{"compound": "YTh3P8", "space_group": "Pm", "system": "Se dopant on a P site (Se_P) (site 7 of 8), sublattice concentration 1/16", "method": "DFT-r2SCAN", "a [Å]": 7.130, "unit cell dimension b [Å]": 3.838, "unit-cell edge length c [Å]": 9.475, "doped-site bond distance d_avg, averaged over the 7 nearest neighbours [Å]": 3.040, "relative variation of the volume per atom [%]": 1.137}
{"compound": "AgTlTe", "space_group": "Pnma", "experiment": "a = 8.754, b = 4.854, c = 7.75 Å (diffraction, on the paper's own axes)", "method": "DFT-r2SCAN", "a [Å]": 8.788, "unit cell dimension b [Å]": 4.908, "unit-cell edge length c [Å]": 7.929}